Simulation summary

TaW₃Se₈ in Pmm2, orthorhombic
functional: PBE+D3(BJ)
average volume per atom: 20.2 Å³/atom

ordered Al₀.₅In₀.₅P in P3̄m1, trigonal
functional: PBE+D3(BJ)
N(E) within ~0.2 eV of EF: 0.403 states/eV per atom

HfZrN2 in Pmma, -1.2% biaxial strain in the (010) plane
functional: r2SCAN meta-GGA
largest Zr–ligand distance in the first coordination shell: 2.270 Å
(010) out-of-plane strain: 0.666 %

CdZn₂S₃ in Imm2, orthorhombic
functional: DFT (PBE)
remark: without LO-TO splitting
highest Γ-point phonon frequency: 310 cm⁻¹

Na6CS in P-6m2
functional: PET-OMat-S (machine-learned potential)
softest optical mode frequency at q = 0 (negative if unstable): 67.44 cm⁻¹

Na₂CrNiO₄ in Imma, orthorhombic
functional: PBE+U
average volume per atom: 10.4 Å³/atom

Ba₂TiSnO₆ in P4mm, tetragonal, +1% biaxial strain in the (001) plane
functional: rigid-ion Morse (force field)
remark: doubtful
average volume per atom: 13.6 Å³/atom

Ni₅AgIn₆ in Pmmm, orthorhombic
functional: r2SCAN meta-GGA
calculated bandgap: 0.00 eV

RbAu₃Se₂ in P3̄m1, trigonal, +3.6% biaxial strain in the (0001) plane
functional: DFT (PBE)
direction-averaged hole mass mh (harmonic mean): 0.452 mₑ

ZrMoSe4 in P-6m2
functional: rVV10
average volume per atom: 23.7 Å³/atom

1T-TaSe₂ in P3̄m1, trigonal
functional: DFT-LDA
N(E) within ~0.2 eV of EF: 0.497 states/eV per atom
average Fermi velocity: 5.613 10⁵ m/s

β-Si₃N₄
functional: revPBE+D3(BJ)
calculated minimum direct energy gap: 4.478 eV
lab value: Si3N4 (cubic spinel, Fd-3m): band gap = 4.8 eV (powder, soft X-ray absorption and emission spectroscopy)

MgLi2SiO4 in P-3m1
functional: SevenNet-0 (machine-learned potential)
average volume per atom: 11.0 Å³/atom
lab value: MgLi2SiO4 (P21/c): volume = 10.51 Å³/atom (diffraction)

ordered Zr₀.₅Ti₀.₅Se₂, ultrathin sheet, -1.6% biaxial strain in its plane
functional: GFN1-xTB (tight binding)
remark: without LO-TO splitting
highest Γ-point phonon frequency: 252 cm⁻¹

ordered InP₀.₂₅As₀.₇₅ in Cmmm, orthorhombic
functional: GFN1-xTB (tight binding)
isotropic shear modulus μ (Hill approximation): 33.30 GPa
VRH Young's modulus: 89.52 GPa

Sr₂MnSnO₆ in P4/mmm, tetragonal
functional: CHGNet 0.3.0 (machine-learned potential)
remark: not the ground state
average volume per atom: 12.9 Å³/atom